Compound & Space group & Case & Method & Remark & Maximum zone-center phonon frequency (no LO-TO splitting) [1/cm] & experimental value \\
\hline
MgCdHg2Se4 & I-42m & - & DFT-LDA & without LO-TO splitting & 285 & - \\
CuAu-type AIS & - & - & vdW-DF & without LO-TO splitting & 263 & - \\
PtNiCu2 & P4/mmm & - & DFT (PBEsol) & without LO-TO splitting & 253 & - \\
TaAs & I41md & - & AM05 & without LO-TO splitting & 260 & highest zone-centre phonon 260.9 cm⁻¹ (non-centrosymmetric body-centred tetragonal, single crystal, 300 K, polarized Raman scattering) \\
In2PdNi & P4/mmm & fixed Mg2PdNi cell & DFT (r2SCAN) & without LO-TO splitting & 241 & - \\
KC2N2Br & C2/m & - & DFT (r2SCAN) & without LO-TO splitting & 2209 & - \\
rubidium hexafluorotantalate (RbTaF6) & Fm-3m & uniaxial strain ε = +3% along [111] & DFT (PBEsol) & without LO-TO splitting & 680 & - \\
ScI3 & R-3 & +1.5% biaxial strain in the (0001) plane & r2SCAN+D3(BJ) & without LO-TO splitting & 250 & - \\
Au2NiSn & P4/mmm & - & MACE-MPA-0 (machine-learned potential) & without LO-TO splitting & 140 & - \\
delta-AuSn & P63/mmc & +0.5% uniaxial strain along [0001] & HSE12 & without LO-TO splitting & 152 & - \\
SrCuAgGeS3Se & P1 & at 4 GPa & DFT (r2SCAN) & without LO-TO splitting & 412 & - \\
KCuH2 & C2/m & - & vdW-DF-cx & without LO-TO splitting & 1324 & - \\
Pd2AgAs & Fm-3m & - & MACE-MPA-0 (machine-learned potential) & without LO-TO splitting & 148 & - \\
VNi2Si2 & I4/mmm & - & DFT (PBEsol) & without LO-TO splitting & 590 & - \\
B20 CoSi & P213 & +2.4% uniaxial strain along [110] & PET-OMat-S (machine-learned potential) & without LO-TO splitting & 427 & unstrained CoSi (P213): highest zone-centre phonon 420 cm⁻¹ (single crystal, infrared reflectivity) \\
CsK2AsO4 & I-42m & - & MACE-MPA-0 (machine-learned potential) & without LO-TO splitting & 742 & - \\
α-strontium metasilicate & C2/c & biaxially strained by -0.8% in the (100) plane & PET-OMAD-S (machine-learned potential) & without LO-TO splitting & 1117 & - \\
Hf3TiIr4 & Imm2 & -1.5% biaxial strain in (100), no Poisson relaxation & MACE-MPA-0 (machine-learned potential) & without LO-TO splitting & 237 & - \\
Cu2NiSiS4 & I-42m & - & SevenNet-l3i5 (machine-learned potential) & not the ground state; without LO-TO splitting & 451 & - \\
Li2AgAsS4 & I-42m & +4.5% biaxial strain in (100), no Poisson relaxation & DFT (r2SCAN) & without LO-TO splitting & 373 & - \\
CaCo2SiSn & I4mm & - & DFT (PBEsol) & without LO-TO splitting & 407 & - \\
thallous oxide (Tl2O) & P-3m1 & - & r2SCAN+rVV10 & without LO-TO splitting & 316 & - \\
Sn4GeSi3 & R3m & - & SevenNet-l3i5 (machine-learned potential) & without LO-TO splitting & 400 & - \\
monoclinic cobalt diarsenide & - & - & DFT (r2SCAN) & without LO-TO splitting & 324 & - \\